r²SCAN predicts that KAg3Se2 (C2/m) has a mean electron effective mass of 0.16 electron masses. r²SCAN+rVV10 gives defect chalcopyrite CdGa2S4 (I-4) a mean electron effective mass of 0.25 electron masses. Experimentally, it has an electron mass of 0.19 m_e (single crystal, in the basal plane, 10 K, analysis of measured exciton spectra). r²SCAN gives YGaO3 (P63/mmc) a mean electron effective mass of 0.38 electron masses. r²SCAN+rVV10 predicts that rhombohedral As₄Ga₄HgSe (R3m, rhombohedral) has a mean electron effective mass of 0.05 electron masses. r²SCAN+rVV10 predicts that hexagonal AsLiSr (P6₃/mmc, hexagonal) has a mean electron effective mass of 0.45 electron masses. r²SCAN gives antifluorite K₂O (Fm3̄m, cubic) a mean electron effective mass of 0.42 electron masses. r²SCAN+rVV10 predicts that Tl2Sn2S3 (C2/c) has a mean electron effective mass of 0.32 electron masses. r²SCAN gives chalcopyrite AgAlS₂ a mean electron effective mass of 0.25 electron masses. r²SCAN predicts that chalcopyrite GeP₂Zn (I4̄2d, tetragonal) has a mean electron effective mass of 0.41 electron masses. r²SCAN+rVV10 gives orthorhombic As₄Ba₄CdZn (I222, orthorhombic) a mean electron effective mass of 0.62 electron masses. r²SCAN gives orthorhombic ClLaTe (Pnma, orthorhombic) a mean electron effective mass of 0.51 electron masses. r²SCAN predicts that Tl2SrO2 (P-3m1) has a mean electron effective mass of 0.30 electron masses. r²SCAN gives CuAuCl4 (C2/c) a mean electron effective mass of 1.20 electron masses. r²SCAN+rVV10 gives ZrIrSb (F-43m) a mean electron effective mass of 0.44 electron masses. HSE06 with spin-orbit coupling where it matters gives trigonal As₂Be₂Sr (P3̄m1, trigonal) a mean electron effective mass of 0.42 electron masses. r²SCAN+rVV10 predicts that AlCrO3 (R-3) has a mean electron effective mass of 6.04 electron masses. r²SCAN gives orthorhombic CdLaNaO₃ (Imm2, orthorhombic) a mean electron effective mass of 0.39 electron masses. r²SCAN+D4 predicts that Hg3Br2 (C2/m) has a mean electron effective mass of 0.22 electron masses. r²SCAN gives rhombohedral AgLuSe₂ (R3̄m, rhombohedral) a mean electron effective mass of 0.85 electron masses. r²SCAN gives pyrite-type O₂Zn a mean electron effective mass of 1.95 electron masses. r²SCAN predicts that ZnBeSe2 (Pmc21) has a mean electron effective mass of 0.24 electron masses. HSE06 with spin-orbit coupling where it matters gives tetragonal Ba₂N₂Zn (I4/mmm, tetragonal) a mean electron effective mass of 0.64 electron masses. r²SCAN predicts that Pb2GaNbO6 (Cmc21) has a mean electron effective mass of 1.89 electron masses. r²SCAN predicts that cubic In₂MgS₄ (Fd3̄m, cubic) has a mean electron effective mass of 0.40 electron masses. r²SCAN gives orthorhombic HRb (Cmcm, orthorhombic) a mean electron effective mass of 0.47 electron masses. r²SCAN predicts that Cu6SnWSe8 (F-43m) has a mean electron effective mass of 0.14 electron masses. r²SCAN+rVV10 gives rhombohedral Br₂Pb (R3̄m, rhombohedral) a mean electron effective mass of 0.51 electron masses. r²SCAN+rVV10 predicts that rhombohedral AlGaSe₂ (R3m, rhombohedral) has a mean electron effective mass of 0.50 electron masses. r²SCAN+rVV10 predicts that rhombohedral BaSe₂Tl₂ (R3̄m, rhombohedral) has a mean electron effective mass of 0.47 electron masses. r²SCAN gives tetragonal O₃SrTi a mean electron effective mass of 0.71 electron masses. In experiments on it, the electron mass is 1.5 m_e (single crystal, quantum oscillations). r²SCAN predicts that HgAsO3 (P-31m) has a mean electron effective mass of 0.22 electron masses. r²SCAN+rVV10 gives NbS₃-I (P1̄, triclinic) a mean electron effective mass of 0.64 electron masses.